Simulation summary

tetragonal LaNbSi (P4/nmm) | vdW-DF-cx | atomic volume: 22.3 Å³/atom
orthorhombic CaBi2Ta2O9 (calcium bismuth tantalate) (Cmc2_1) | hybrid DFT (HSE06) | theoretical E_gap: 4.30 eV
hexagonal Dy3Pd2In3 (P-62m) | r²SCAN+rVV10 | atomic volume: 22.7 Å³/atom
cubic calcium zirconium hexafluoride (Fm-3m) | DFT (r2SCAN) | bulk modulus B_0: 61 GPa; vs lab value: bulk modulus 37 GPa (300 K)
tetragonal NaTlTe(1 0 0) surface (P4/nmm) | r²SCAN+rVV10 | surface energy per unit area: 0.34 J m-2
Li4NCl (R-3m) | hybrid DFT (HSE06) (remark: with a line 94% as strong at 577 cm⁻¹) | wavenumber of the most intense Raman band calculated with HSE06: 264 cm-1
rhombohedral Zn3InAlO6(01-12) surface (R3m) | DFT (r2SCAN) (remark: may be polar) | surface energy per unit area: 1.52 J m-2
tetragonal YIr3P(1 1 0) surface (I4mm) | DFT (r2SCAN) | E_vac − E_F: 4.27 eV